ZnS (P3m1, No. 156), under biaxial strain of +2.4% in the (0001) plane by r2SCAN (remark: without LO-TO splitting) → highest-frequency Γ mode without LO–TO splitting 334 cm-1 [expt.: unstrained ZnS (F-43m): highest zone-centre phonon = 277 cm⁻¹ (Raman scattering at room temperature)]